DFT results

| compound | symmetry | case | method | result | observed |
|---|---|---|---|---|---|
| ordered Ge0.125Si0.875 | Pmm2 | external pressure of 2 GPa | GFN1-xTB (tight binding) | lowest optical phonon at the zone centre (negative if imaginary) 88.82 cm⁻¹ | - |
| zinc-blende SiGe | F-43m | +2.4% biaxial strain in the (110) plane | PBEsol | lowest optical phonon at the zone centre (negative if imaginary) 384.5 cm⁻¹ | - |
| MgZnSnO4 | Imma | - | rigid-ion Morse (force field) | lowest optical phonon at the zone centre (negative if imaginary) 105.2 cm⁻¹ | - |
| GeSi3 | Pmn21 | +1.5% biaxial strain in the (001) plane, other dimensions held | MACE-MPA-0 (machine-learned potential) | lowest optical phonon at the zone centre (negative if imaginary) 104.5 cm⁻¹ | - |
| InGaSe2 | R3m | on the lattice of InGaS2 | PBE+D3(BJ) | lowest optical phonon at the zone centre (negative if imaginary) 45.80 cm⁻¹ | - |
| rutile (TiO2) | - | -1% isotropic strain within the (001) plane | r2SCAN+D3(BJ) | lowest optical phonon at the zone centre (negative if imaginary) 92.39 cm⁻¹; mean electronic relative permittivity 7.028; long-wavelength refractive index (mean over directions) 2.651; birefringence (extraordinary less ordinary index) 0.194 | unstrained TiO2 (P42/mnm): electronic permittivity = 6.34 (average over crystal directions); unstrained TiO2 (rutile, P42/mnm): refractive index = 2.616 (at 589 nm, lower of two principal indices), size of the birefringence = 0.287 (at 589 nm) |
| ordered TlCl0.5Br0.5 | P4/mmm | - | LDA | lowest optical phonon at the zone centre (negative if imaginary) 10.40 cm⁻¹ | - |
| ScLuAl2O6 | P-3m1 | - | PBE | lowest optical phonon at the zone centre (negative if imaginary) 102.7 cm⁻¹; mean electronic relative permittivity 3.978; long-wavelength refractive index (mean over directions) 1.995; birefringence (extraordinary less ordinary index) -0.066 | - |
| Mg2SnGeO6 | R3 | - | MACE-MPA-0 (machine-learned potential) | lowest optical phonon at the zone centre (negative if imaginary) 159.4 cm⁻¹ | - |
| ordered Sn0.5Si0.5C | P3m1 | - | PET-MAD-S 1.6 (machine-learned potential) | lowest optical phonon at the zone centre (negative if imaginary) 86.70 cm⁻¹ | - |
| ordered Sn0.5Ge0.5O2 | Cmmm | +1.6% strain applied along the [100] axis | rigid-ion Morse (force field) | lowest optical phonon at the zone centre (negative if imaginary) 175.8 cm⁻¹ | - |
| Si | C2/m | +3.6% strain along [100], no Poisson relaxation | PET-MAD-S 1.6 (machine-learned potential) | lowest optical phonon at the zone centre (negative if imaginary) 125.7 cm⁻¹ | - |
| Li2TaNbO6 | R-3 | - | PBE | lowest optical phonon at the zone centre (negative if imaginary) -124.1 cm⁻¹ | - |
| Zn4Ga2O7 | P63/mmc | - | PBEsol | lowest optical phonon at the zone centre (negative if imaginary) 37.88 cm⁻¹ | - |
| In2GaAlO6 | R3 | - | PBEsol | lowest optical phonon at the zone centre (negative if imaginary) 138.2 cm⁻¹; mean electronic relative permittivity 4.435; long-wavelength refractive index (mean over directions) 2.106; birefringence (extraordinary less ordinary index) -0.067 | - |
| SnZrN2 | Ima2 | - | PET-OMAD-S (machine-learned potential) | lowest optical phonon at the zone centre (negative if imaginary) 68.11 cm⁻¹ | - |
| WN | P6_3mc | -3.6% isotropic strain within the (0001) plane | PET-MAD-S 1.6 (machine-learned potential) | lowest optical phonon at the zone centre (negative if imaginary) 84.62 cm⁻¹ | - |
| Mg3FeF8 | Cmmm | - | PBEsol | lowest optical phonon at the zone centre (negative if imaginary) 78.56 cm⁻¹ | - |
| Sr2ZrSnO6 | P4mm | - | rigid-ion Morse (force field) | lowest optical phonon at the zone centre (negative if imaginary) 81.06 cm⁻¹ | - |
| cubic perovskite PbSnO3 | - | - | PBE | lowest optical phonon at the zone centre (negative if imaginary) -130.1 cm⁻¹ | - |
| HgIn | P-6m2 | - | CHGNet 0.3.0 (machine-learned potential) | lowest optical phonon at the zone centre (negative if imaginary) 19.66 cm⁻¹ | - |
| HfZrS2Se2 | P-3m1 | +3% strain along [1-100], no Poisson relaxation | PBE+D3(BJ) | lowest optical phonon at the zone centre (negative if imaginary) 26.58 cm⁻¹ | - |
| ordered AlAs0.5Sb0.5 | P3m1 | +1% strain applied along the [1-100] axis | LDA | lowest optical phonon at the zone centre (negative if imaginary) 40.18 cm⁻¹ | - |
| CdMg3O4 | Pm | - | CHGNet 0.3.0 (machine-learned potential) | lowest optical phonon at the zone centre (negative if imaginary) 80.57 cm⁻¹ | - |